1. C8H14O4 (No. 1), +1% biaxial strain in the (010) plane: MACE-MPA-0+D3(BJ) (machine-learned potential) (remark: doubtful: it relaxed to a cell whose proportions differ from the given one's by over 8%) energy relative to the unstrained cell 0.119 meV/atom, mean in-plane stress, positive in tension 0.210 GPa
2. Li2SiSe3 (No. 9): LDA calculated smallest direct gap 2.518 eV
3. wurtzite-kesterite Ag2ZnSiS4, +1% uniaxial strain along [001]: B3PW91 calculated smallest direct gap 3.361 eV; vs lab value: unstrained Ag2ZnSiS4 (monoclinic, Pc): band gap = 3.28 eV (direct)
4. Cr-Pt-Sn compound CrPt12Sn3 (No. 123): r²SCAN density of states within about 0.4 eV of the Fermi level 0.626 states/eV per atom, spin polarisation near the Fermi level 36.87 %, largest spin moment on one atom 3.253 μB
5. N (P63/mmc), -2% biaxial strain in the (0001) plane: HSE06+D3 (remark: doubtful) hole mass (harmonic mean over directions) 3.387 m_e
6. Co-Ag-Ru compound CoAgRu5 (No. 160): SevenNet-0 (machine-learned potential) volume 14 Å³/atom
7. Ruddlesden–Popper Sr3V2O7 (No. 139), +1.2% uniaxial strain along [100]: PBEsol+DMFT largest lasting moment of a d shell in the paramagnet 0.497 μB, largest instantaneous moment of a d shell 1.580 μB, mass enhancement of the quasiparticles 1.763
8. Pb2SnTi3O9 (Cmmm): PBEsol energy of formation -2.4 eV/atom
9. Fe-Ni compound Fe2Ni (No. 71): PBEsol density of states within about 0.2 eV of the Fermi level 0.820 states/eV per atom, mean Fermi velocity 3.117 10⁵ m/s, spin polarisation near the Fermi level -51.40 %, largest spin moment on one atom 2.571 μB
10. Ba-Ir-Al compound Ba2IrAl (No. 160): SOGGA density of states within about 0.2 eV of the Fermi level 0.967 states/eV per atom, mean Fermi velocity 2.353 10⁵ m/s
11. Zr4TiC2Se (No. 187): r²SCAN+rVV10 density of states within about 0.2 eV of the Fermi level 0.437 states/eV per atom
12. NbV2Se4Te2 (P3m1), spins ferromagnetic: MS-B86bl (remark: doubtful: it includes the strain energy of another functional's geometry) energy of formation -0.6 eV/atom
13. Co5Pd (P-3m1): WC calculated band gap 0.0 eV
14. cubic PbHfO3 (Pm-3m): PBEsol calculated band gap 2.4 eV; vs lab value: PbHfO3 (perovskite, Pbam): band gap = 3.4 eV (optical measurement)
15. barium yttrium cobalt oxide BaYCo2O5 (No. 123), no spin: PBEsol calculated band gap 0.0 eV
16. Ni2In-type MnFeGe (P63/mmc), +2% uniaxial strain along [1-100]: r²SCAN volume 13 Å³/atom